DFT results

Q: What does r2SCAN meta-GGA give for pyrophanite (manganese titanate) in R-3?
A: The volume per atom is 10.8 A^3/atom.
Experimentally, it has a volume of 10.89 Å³/atom (diffraction).

Task: estimate the B3LYP result for Li2Pt3B in P4332.
Answer: volume per atom 13.6 A^3/atom
In the lab, Li2Pt3B (P4332) shows a volume of 12.84 Å³/atom (diffraction).

Task: estimate the r²SCAN+rVV10 result for SrB6 in Pm-3m.
Answer: volume per atom 10.5 A^3/atom

Q: What does r2SCAN meta-GGA give for AlV4S8 in F-43m?
A: The volume per atom is 17.6 A^3/atom.

Q: What does r2SCAN meta-GGA give for PtHg2 in P4/mmm?
A: The volume per atom is 22.3 A^3/atom.
In experiments on it, the volume is 21.33 Å³/atom (diffraction).

Q: What does MS2 give for rock-salt SrSe in Fm-3m?
A: The volume per atom is 30.6 A^3/atom.
Measurements on it find a volume of 30.23 Å³/atom (diffraction).

Task: estimate the BEEF-vdW result for LaCoGe3 in I4mm.
Answer: volume per atom 19.2 A^3/atom
Experimentally, it has a volume of 18.67 Å³/atom (diffraction).

Task: estimate the DFT (PBE) result for sodium iridate (Na2IrO3) in C2/m.
Answer: volume per atom 11.7 A^3/atom

Q: What does r2SCAN meta-GGA give for tetrahydroxydiboron (H4B2O4) in P21/c?
A: The volume per atom is 8.9 A^3/atom.
Experimentally, H4B2O4 (P21/c) has a volume of 8.98 Å³/atom (273 K, diffraction).

Q: What does DFT (PBE) give for rubidium carbonate (Rb2CO3) in P21/c?
A: The volume per atom is 19.4 A^3/atom.
In experiments on it, the volume is 17.97 Å³/atom (diffraction).

Q: What does HSE06 hybrid DFT give for Heusler Ru2MnGa?
A: The volume per atom is 13.4 A^3/atom.

Q: What does B3LYP give for NaTl-type LiIn?
A: The volume per atom is 20.7 A^3/atom.
In experiments on it, the volume is 19.53 Å³/atom (diffraction).

Task: estimate the HSEsol result for tetragonal potassium bifluoride.
Answer: volume per atom 13.2 A^3/atom
Measurements on KHF2 (I4/mcm) find a volume of 13.68 Å³/atom (diffraction).

Q: What does revPBE+D3 give for calcite calcium carbonate in R-3c?
A: The volume per atom is 12.5 A^3/atom.
Experimentally, it has a volume of 12.23 Å³/atom (298 K, diffraction).

Q: What does r2SCAN meta-GGA give for Ba3GeS5 in Pnma?
A: The volume per atom is 28.0 A^3/atom.
Measurements on it find a volume of 27.49 Å³/atom (296 K, diffraction).

Q: What does OFR2 give for L12 Pd3Sn in Pm-3m?
A: The volume per atom is 15.8 A^3/atom.
In experiments on it, the volume is 15.61 Å³/atom (diffraction).

Task: estimate the optB88-vdW result for CdI2-type iron(II) iodide.
Answer: volume per atom 31.0 A^3/atom

Task: estimate the MS2 result for α-diniobium carbide in Pnma.
Answer: volume per atom 13.9 A^3/atom

Task: estimate the DFT (PBE) result for CaMn2O4 in Pbcm.
Answer: volume per atom 11.3 A^3/atom
Measurements on CaMn2O4 (Pbcm) find a volume of 10.82 Å³/atom (20 K, diffraction).

Task: estimate the PBE0 result for TlAgTe2 in I-4m2.
Answer: volume per atom 29.4 A^3/atom
In the lab, TlAgTe2 (I-4m2) shows a volume of 29.23 Å³/atom (diffraction).

Task: estimate the rVV10 result for α-manganese molybdate.
Answer: volume per atom 14.3 A^3/atom
Experiment gives it a volume of 14.23 Å³/atom (diffraction).

Q: What does r²SCAN+rVV10 give for silver orthoperiodate (Ag5IO6) in R-3c?
A: The volume per atom is 13.4 A^3/atom.
Experiment gives it a volume of 13.63 Å³/atom (diffraction).

Task: estimate the DFT (PBE) result for BaPd(IO3)4 in P1.
Answer: volume per atom 18.2 A^3/atom
Experiment gives it a volume of 16.60 Å³/atom (293 K, diffraction).

Q: What does HSE06+D3 give for tetragonal thallium indium diselenide in I4/mcm?
A: The volume per atom is 26.6 A^3/atom.
Measurements on TlInSe2 (I4/mcm) find a volume of 27.77 Å³/atom (diffraction).